Computed values

B2 IrAl (Pm-3m) by r2SCAN meta-GGA → incompressibility 249 GPa
tetragonal MgZn3Sb2S (P4/mmm) by PET-MAD-S 1.6 (machine-learned potential) (remark: without LO-TO splitting) → top zone-centre optical mode 292 1/cm
Ruddlesden-Popper Ba2ZrS4, -1% (001) biaxial strain by HSE06@PBE → calculated Eg 1.6 eV
tetragonal WPO5 (P4/nmm) by MACE-MPA-0 (machine-learned potential) → mean atomic volume 12 Å3/atom [measured: WPO5 (Pna21): volume 13.67 Å³/atom (diffraction)]